Simulation summary

formula, space group, case, method, average volume per atom [Å³/atom], observed
WAs2 (tungsten diarsenide), P6222, -, revTPSS, 15.8, -
Br2N2VY, R3m, at a pressure of 0.5 GPa, PBE+D3(BJ), 17.7, -
GaInPSb, Pmm2, -, PET-OMAD-S (machine-learned potential), 26.8, -
ordered Hf0.5Ti0.5O2, Pmmm, -, PBEsol, 11.4, -
rhombohedral KNbO3, R3m, -, PET-MAD-S 1.6 (machine-learned potential), 13.1, KNbO3 (P4mm): volume 12.98 Å³/atom (diffraction)
AlAs3In2, Pm, -, MACE-MPA-0 (machine-learned potential), 27.4, -
ordered Si0.5Ge0.25Sn0.25, Pmm2, -, PBEsol, 23.8, -
H2NbSc, Pmmm, -, PBEsol, 11.3, -
CaMoO6Pb2, Fm-3m, -, PBEsol, 14.0, -
VN (vanadium mononitride), Fm-3m, -, PBEsol, 8.5, volume 8.79 Å³/atom (diffraction)
ordered In1.5Ga0.5O3, R32, ordered R32 structure with 38% unlike-atom pairs, SevenNet-l3i5 (machine-learned potential), 12.4, -
LiMgP, P-62m, -, PET-OMat-S (machine-learned potential), 15.9, -
MnSeTe3Zn3, Amm2, -, PBEsol, 26.8, -
HfTi8, Amm2, -, PET-MAD-S 1.6 (machine-learned potential), 17.7, -
AgAlCs2F6, Fm-3m, -, MACE-MPA-0 (machine-learned potential), 17.3, -
CrNb3S6, P6322, -, PET-OMat-S (machine-learned potential), 17.4, -